Simulation summary

crystal, space group, system, method, remark, result, expt.
triclinic AlGaV2O8, P-1, -, r2SCAN, -, CBM effective mass 2.62 m_0, -
trigonal BaFeSeO6, P312, -, rSCAN, doubtful: it includes the strain energy of another functional's geometry, formation energy per atom -1.6 eV atom⁻¹, -
monoclinic C4H4O2, P2_1, "biaxial ε_∥ = +2%, (001) plane", HSE06+D3, -, longest C–neighbour distance in the first coordination sphere 1.429 angstrom; perpendicular strain ε_⊥ along the (001) normal -1.937 %, -
monoclinic Sr4GeSeBr2, P2/m, -, PET-OMAD-S (machine-learned potential), -, lowest zone-centre optic mode frequency (negative when imaginary) 51.41 1/cm, -
TiRuRhAl, F-43m, -, r2SCAN, -, volume 14 Å3/atom, -
tetragonal MgLa2C2, I4/mmm, -, OFR2, -, volume 21 Å3/atom, -
tetragonal Sc2PtGa, P4/mmm, -, PBEsol, "doubtful: differences from other cells or methods may come from unequal k-meshes, smearings or other settings", Voigt–Reuss–Hill shear modulus 47.36 GPa; VRH Young's modulus 124.5 GPa; elastic stiffness c11 154.2 GPa; elastic stiffness c12 109.5 GPa; elastic stiffness c13 84.53 GPa; elastic stiffness c33 146.8 GPa, -
C28H16N2, C2/c, at 4.5 GPa, HSE06+D3(BJ), doubtful: the cell isn't fully relaxed, volume 8 Å3/atom, "C28H16N2 (C2/c) at ambient pressure: volume 10.38 Å³/atom (190 K, diffraction)"
tetragonal HgCr2O4 (mercury chromite), I4_1/amd, "biaxial ε_∥ = -3%, (100) plane", PBEsol, -, net magnetic moment μ 0.0 μ_B/atom, -
tetragonal CaIn2Sb, P4/mmm, 3 GPa, mBEEF, -, electronic DOS in a window of about ±0.2 eV centered on the Fermi energy 0.434 states/eV per atom, -
trigonal Hf6GeAs2, P3, -, r2SCAN, -, volume 19 Å3/atom, -
rhombohedral In2BiSe, R-3m, -, HSEsol, -, Fermi-surface average of v_F 11.04 10⁵ m/s, -
Rb2SiAsP, Ima2, -, PBEsol+D3, -, direction-averaged hole mass m_h (harmonic mean) 0.792 m_0, -
orthorhombic TiTaCo4Ni2, Pmm2, -, PBEsol, -, formation energy per atom -0.3 eV atom⁻¹, -
monoclinic Zr2TaC2, C2/c, -, HSE06, -, bulk modulus 197 GPa, -
CoSn2, I4/mcm, -, LDA (VWN), -, electronic DOS in a window of about ±0.2 eV centered on the Fermi energy 0.516 states/eV per atom, -
triclinic HgGaCl4, P-1, [100] axis strained uniaxially by -1.2%, LDA, -, volume 24 Å3/atom, -
orthorhombic Rb2NaFeBr6, Immm, "spiral magnetic structure, 120° turn angle", LDA+U, -, maximum atom-resolved spin moment 3.978 μB; relative energy ΔE (FM start = 0) -20.84 meV per Fe atom, -
orthorhombic TiCoGeSi, Pmn2_1, -, optPBE-vdW, -, formation energy per atom -0.3 eV atom⁻¹, -
Mg2Fe3Ge, R-3m, -, PBEsol, -, net magnetic moment μ 0.9 μ_B/atom, -
C10H8Br2Cl2N2Pt, P-1, at 2 GPa, rVV10, without LO-TO splitting, top zone-centre optical mode 3147 1/cm, -
CuPt-ordered In0.5Ga0.5As, R3m, -, r2SCAN, -, volume 26 Å3/atom, -
orthorhombic NiCu8In5, Amm2, -, MACE-MPA-0 (machine-learned potential), -, formation energy per atom 0.1 eV atom⁻¹, -
triclinic CdSnGePAs, P1, -, PET-MAD-S 1.6 (machine-learned potential), -, Voigt–Reuss–Hill shear modulus 29.03 GPa; VRH Young's modulus 74.27 GPa; isotropic Poisson ratio (VRH) 0.279; longitudinal sound velocity v_l (polycrystalline) 4.098 km/s; v_t (polycrystal) 2.267 km/s; Debye temperature from elastic wave velocities 260.4 K, -